Calculated properties

When CdSiP2 (I-42d) is measured, the Debye temperature is 282 K (chalcopyrite). According to r2SCAN meta-GGA, chalcopyrite CdSiP2 has a C44 of 58.59 GPa, a highest Γ-point phonon frequency of the simulation cell of 478.5 cm^-1, a ν_H of 0.281, a longitudinal sound velocity v_l (polycrystalline) of 5.971 km/s, a polycrystalline shear wave velocity of 3.295 km/s and a θ_D^el of 394.9 K. According to r²SCAN+rVV10, InGaBP3 [P63mc] (under biaxial strain of -3% in the (0001) plane, other dimensions fixed) (remark: doubtful: the gap is so narrow that the bands may be crossed or inverted) has a computed E_gap of 0.02 eV. According to WC, Ca2GeO4 [Fddd] (constrained to the Sr2GeO4 lattice) has a computed minimum direct band gap of 3.285 eV. At the DFT (PBEsol) level, SbGaS3 [R3c] (remark: doubtful) shows an ε(0) of 39.0. At the SevenNet-0 (machine-learned potential) level, Zr6Cr3Ir2Au [Cmmm] shows a formation enthalpy of -0.39 eV atom⁻¹. According to HSE06+D3, Sr2Ca2I3Br5 [Cm] has a cell volume per atom of 40.0 Å3/atom. At the HISS+SOC level, La2AgGa3 [P3m1] shows a DOS near E_F (about ±0.2 eV) of 0.162 states/eV per atom. According to PET-MAD-S 1.6+D3(BJ) (machine-learned potential), AuPS2 [Pm] (remark: without LO-TO splitting) has a highest phonon wavenumber at q = 0 (without LO–TO splitting) of 559 cm^-1. At the N12 level, Be2Sn2PAs3 [C2] shows a formation enthalpy of -0.16 eV atom⁻¹. At the HSE06 hybrid DFT level, BeCdO2 [I-42d] (at 6 GPa) shows a computed minimum direct band gap of 3.111 eV. At the DFT (PBEsol) level, NiAs-type MgSe [P63/mmc] (remark: without LO-TO splitting) shows a highest phonon wavenumber at q = 0 (without LO–TO splitting) of 368 cm^-1. According to PET-OMAD-S (machine-learned potential), TaSn [P213] (remark: without LO-TO splitting) has a highest phonon wavenumber at q = 0 (without LO–TO splitting) of 230 cm^-1. Experimentally, HgTe (zinc blende, F-43m) has a highest zone-centre phonon of 116 cm⁻¹ (film, 1.5 K, resonant Raman scattering). At the DFT (PBEsol) level, HgTe [F-43m] (remark: without LO-TO splitting) shows a highest phonon wavenumber at q = 0 (without LO–TO splitting) of 109 cm^-1. At the GW (G0W0 from HSE06) level, ordered MgS0.25Se0.75 [R3m] shows a computed E_gap of 4.57 eV. According to r2SCAN meta-GGA, InAl3P2As2 [P-4m2] (+2% strain along the [110] axis, no transverse cell relaxation) has an E(ε) − E(0) of 3.317 meV/atom and a uniaxial stress σ (positive in tension) of 2.333 GPa. According to DFT (PBEsol), ordered Mg0.5Hg0.5O [R-3m] (uniaxial [0001] strain of +1.2%) has a computed minimum direct band gap of 2.334 eV. According to r2SCAN meta-GGA, Y2H2O2SeS [Pm] has a cell volume per atom of 18.1 Å3/atom. At the DFT-LDA level, FeSi2 [P4/mmm] shows a DOS near E_F (about ±0.2 eV) of 0.383 states/eV per atom and an average Fermi velocity of 2.456 10⁵ m/s. According to r²SCAN+D3(BJ), Li3Ga3SSe5 [Cm] has an average distance from the Li site to its 4 nearest neighbors of 2.583 Å. At the v2-sregTM level, Hf2MoCu [Fm-3m] (constrained to the Hf2MoPd lattice) shows a DOS near E_F (about ±0.2 eV) of 0.711 states/eV per atom and an average Fermi velocity of 4.033 10⁵ m/s. At the DFT (PBEsol) level, LaAgSn [F-43m] shows a ν_H of 0.311, a longitudinal sound velocity v_l (polycrystalline) of 3.850 km/s, a polycrystalline shear wave velocity of 2.018 km/s and a θ_D^el of 223.4 K. At the HSE06 hybrid DFT level, ScVO3 [R3c] shows a cell volume per atom of 10.8 Å3/atom. According to N12, K2InH5 [P4/mmm] has an ε(0) of 12.7. At the MACE-MPA-0 (machine-learned potential) level, InAl3P4 [P-43m] shows a cell volume per atom of 22.1 Å3/atom. At the DFT (PBEsol) level, AgCu5 [P-62m] shows a cell volume per atom of 12.3 Å3/atom. According to MACE-MPA-0 (machine-learned potential), MnCo2Ge [Fm-3m] (uniaxial [111] strain of +1.6%) has a cell volume per atom of 11.9 Å3/atom. At the SOGGA level, ordered InAs0.8Sb0.2 [I-4m2] (uniaxial [001] strain of +0.8%) shows a cell volume per atom of 29.2 Å3/atom. According to SevenNet-0 (machine-learned potential), Nb3W2V [P4/mmm] has a frequency of the lowest Γ-point optical mode (negative values denote imaginary frequencies) of 53.92 cm^-1. According to r2SCAN meta-GGA, PdAuIn2 [P-3m1] (-1.5% biaxial strain in the (0001) plane) has a lattice strain perpendicular to the (0001) planes of 1.341 %. At the MACE-MPA-0 (machine-learned potential) level, HfZnCuAl [F-43m] (remark: without LO-TO splitting) shows a highest phonon wavenumber at q = 0 (without LO–TO splitting) of 258 cm^-1. According to MACE-MPA-0 (machine-learned potential), MgHf3O4 [Pm-3m] has a VRH shear modulus G of 43.25 GPa, a Hill-averaged Young's modulus of 124.2 GPa, a C11 of 459.4 GPa, a C12 of 257.8 GPa, a C44 of 22.52 GPa and a ν_H of 0.436. According to r2SCAN meta-GGA, K2AgOI [P4/mmm] (remark: without LO-TO splitting) has a highest phonon wavenumber at q = 0 (without LO–TO splitting) of 548 cm^-1.